Calculated properties

tetragonal MoPd₃ in I4/mmm | EAM (force field) | atomic volume: 15.6 Å³ per atom
CaMgLa2Ga8 in P-4m2, 2 + 2 superlattice | PBEsol | atomic volume: 20.3 Å³ per atom
cubic Mn₂CoAl in F-43m | MS2 | atomic volume: 12.8 Å³ per atom
VPd2Pt2 in P4/n, 2 + 2 superlattice | r²SCAN | atomic volume: 14.7 Å³ per atom
tetragonal Ce₂Co₂SiGeH₂ in P4mm, 1/1 superlattice | SOGGA11 | atomic volume: 14.4 Å³ per atom
trigonal CuNi in P-3m1, 4/4 superlattice | CHGNet 0.3.0 (machine-learned potential) | atomic volume: 11.2 Å³ per atom
cubic HfPtNi₄ in F-43m | PBEsol | atomic volume: 12.3 Å³ per atom
orthorhombic BaSrNi₂Zn₂Si₂Ge₂ in C222, 1/1 superlattice | HSE06 | atomic volume: 19.2 Å³ per atom
trigonal TiNb in P-3m1, 2/2 superlattice | PBEsol | atomic volume: 17.3 Å³ per atom
triclinic Cs₂TeSeS₄ in P1 | PBEsol | atomic volume: 32.9 Å³ per atom
tetragonal SrYO₂I in I4mm | MACE-MPA-0 (machine-learned potential) | atomic volume: 23.3 Å³ per atom
cubic Mo₃Ir in Pm-3n | PBEsol | atomic volume: 15.1 Å³ per atom
trigonal V₄InGaC₂ in P-3m1, 2/2 superlattice | PBEsol | atomic volume: 12.3 Å³ per atom
TaNbB4 in P6/mmm, 1 + 1 superlattice | r2SCAN+SOC | atomic volume: 9.2 Å³ per atom
orthorhombic Ta₄ReWMnCr in Pmm2, 3/3 superlattice | r2SCAN+rVV10 | atomic volume: 15.4 Å³ per atom
monoclinic LaAuO₂ in P2/c | r²SCAN | atomic volume: 18.2 Å³ per atom
orthorhombic SrS₃ in Aea2 | PET-MAD-S 1.6 (machine-learned potential) | atomic volume: 25.2 Å³ per atom
alpha-Ti in P6₃/mmc | vdW-DF-C09 | atomic volume: 16.8 Å³ per atom [measured: volume = 17.64 Å³/atom (diffraction)]
tetragonal SrRhNiBiSb in P4/nmm, 1/1 superlattice | SevenNet-l3i5 (machine-learned potential) | atomic volume: 22.8 Å³ per atom
monoclinic HfTiWAl₂Ga in Cm, 1/1 superlattice | rMS-RPBEl | atomic volume: 16.7 Å³ per atom
hexagonal La₂AuZnSi₂ in P-6m2 | PBEsol | atomic volume: 22.4 Å³ per atom
orthorhombic MoWRhCo in Pmmm, 1/1 superlattice | PBEsol | atomic volume: 13.5 Å³ per atom
orthorhombic GdErB₃C₂ in Pmmm, 2/2 superlattice | r²SCAN | atomic volume: 12.1 Å³ per atom
La2AgAuO4 in P-1, 1 + 1 superlattice | SG4 | atomic volume: 17.8 Å³ per atom
orthorhombic Co₄Pd in Immm | EAM (force field) | atomic volume: 12.0 Å³ per atom
cubic LaRuAl₃ in Pm-3m | r²SCAN | atomic volume: 20.9 Å³ per atom
orthorhombic YZrCoNiAl in Pmm2, 2/2 superlattice | PBEsol | atomic volume: 16.7 Å³ per atom
orthorhombic Zr₄TaWAu₂ in Pmma, 2/2 superlattice | r²SCAN | atomic volume: 19.7 Å³ per atom
orthorhombic CsSnClBr₂ in Amm2 | PBEsol | atomic volume: 36.5 Å³ per atom
hexagonal Au₂InSn in P-6m2, 3/3 superlattice | PET-OMAD-S (machine-learned potential) | atomic volume: 22.2 Å³ per atom
orthorhombic Nb₃V₃Ru₂ in Amm2, 1/1 superlattice | PBEsol | atomic volume: 14.7 Å³ per atom
monoclinic NbMoAs₂ in C2, 3/3 superlattice | PET-MAD-S 1.6 (machine-learned potential) | atomic volume: 16.9 Å³ per atom